First-principles data

HSE06 gives Na2KSbF6 [R3] a calculated least direct gap of 5.99 eV, a calculated band gap with spin-orbit coupling of 5.89 eV and a calculated least direct gap with spin-orbit coupling of 5.95 eV. HSE06 gives Ta4Pt5Ge5 (tantalum platinum germanide) [I-4] a calculated least direct gap of 2.02 eV, a calculated band gap with spin-orbit coupling of 1.64 eV and a calculated least direct gap with spin-orbit coupling of 1.86 eV. HSE06 gives Rb2ThUN4 (rubidium thorium uranium nitride) [P2/m] a calculated least direct gap of 2.52 eV, a calculated band gap with spin-orbit coupling of 1.98 eV and a calculated least direct gap with spin-orbit coupling of 2.32 eV. HSE06 predicts that MgHfSe3 (magnesium hafnium selenide) [Cmc2_1] has a calculated least direct gap of 2.09 eV, a calculated band gap with spin-orbit coupling of 1.99 eV and a calculated least direct gap with spin-orbit coupling of 2.02 eV. r2SCAN+rVV10 predicts that InSeI (indium selenide iodide) [P3m1] has a calculated least direct gap of 1.98 eV and a calculated band gap with spin-orbit coupling of 1.50 eV. HSE06 predicts that C9H16ClNO5 [P-1] has a calculated least direct gap of 4.75 eV and a calculated band gap with spin-orbit coupling of 4.75 eV. r2SCAN+rVV10 predicts that CsTlOsO4 (cesium thallium osmium oxide) [I-4] has a calculated least direct gap of 1.55 eV and a calculated band gap with spin-orbit coupling of 1.50 eV. GW (G0W0@r2SCAN) gives CaFe2O4-type strontium yttrate a calculated least direct gap of 6.07 eV, a quasiparticle weight at valence top of 0.77, a quasiparticle weight at conduction bottom of 0.84, a calculated band gap with spin-orbit coupling of 6.07 eV and a calculated least direct gap with spin-orbit coupling of 6.07 eV. As measured, it has a band gap of 6.1 eV (vacuum-ultraviolet reflectance). HSE06 gives Ni(OH)2 (nickelous hydroxide) [Cm] a calculated least direct gap of 5.16 eV. Measurements on Ni(OH)2 (P-3m1) find a band gap of 3.5 eV (powder, UV-Vis diffuse reflectance edge). HSE06 gives Sr2BaPo3 [P-3m1] a calculated least direct gap of 2.45 eV, a calculated band gap with spin-orbit coupling of 1.28 eV and a calculated least direct gap with spin-orbit coupling of 1.64 eV. HSE06 predicts that Li2CdCrCl6 (lithium cadmium chromium chloride) [P1] has a calculated least direct gap of 3.26 eV. HSE06 predicts that C10H18O7 [P21] has a calculated least direct gap of 6.65 eV and a calculated band gap with spin-orbit coupling of 6.63 eV. HSE06 gives Sr3AcV2O8 (strontium actinium vanadium oxide) [C2] a calculated least direct gap of 1.88 eV and a calculated band gap with spin-orbit coupling of 1.63 eV. HSE06 predicts that C14H16CuN8O10 [P-1] has a calculated least direct gap of 3.87 eV. HSE06 gives K2TlRh3F12 (potassium thallium rhodium fluoride) [R-3m] a calculated least direct gap of 2.90 eV, a calculated band gap with spin-orbit coupling of 2.76 eV and a calculated least direct gap with spin-orbit coupling of 2.83 eV. HSE06 predicts that 9R-BaMnO3 [R-3m] has a calculated least direct gap of 3.56 eV.